Simulation summary

compound  space group  system  method  remark  result  observed
Tb2Zn2Ga3(170)  Cmcm  -  r2SCAN meta-GGA  -  work function φ 3.91 eV  -
SrNb2O6  Fm-3m  -  r2SCAN+rVV10  -  mean atomic volume 13.7 A^3/atom  SrNb2O6 (P21/c): volume 13.18 Å³/atom (diffraction)
CaCu2Sn2(201)  P4/nmm  -  r2SCAN meta-GGA  -  work function φ 3.89 eV  -
PbMgCdO4  P4122  -  r2SCAN+rVV10  -  mean atomic volume 13.3 A^3/atom  -
MnAl31O48  P1  -  r2SCAN meta-GGA  -  formation enthalpy -3.26 eV/atom  -
Pd6BiSb(101)  Pmma  -  r2SCAN meta-GGA  -  surface energy γ 1.10 J/m²  -
La4AgTe3(121)  P2/c  -  r2SCAN+rVV10  -  surface energy γ 0.66 J/m²  -
Ba2SrV2O8  R3m  -  r2SCAN meta-GGA  -  B0 82 GPa  -
Mn3WO6(11-20)  R-3  -  r2SCAN+U  with the H2O split  adsorption energy E_ads of H2O on a surface metal or metalloid cation -1.74 eV; E_ads(CO) − E_ads(H2O) on a metal or metalloid ion 1.19 eV  -
Nb5Ga3  I4/mcm  (301) surface  r2SCAN meta-GGA  -  surface energy γ 2.36 J/m²  -
ScPd(110)  Pm-3m  -  learned potential, on a structure that it relaxed and DFT didn't  -  ΔE_O* (MLFF energy and relaxation, not DFT-relaxed) -2.31 eV; adsorption energy of OH predicted by a machine-learned interatomic potential on its own optimized structure, with no DFT optimization -2.16 eV; MLIP-predicted ΔE_O* − ΔE_OH* on a structure relaxed with the MLIP only -0.15 eV  -
Li2HfSe3  C2/m  -  r2SCAN+rVV10  -  formation enthalpy -1.53 eV/atom  -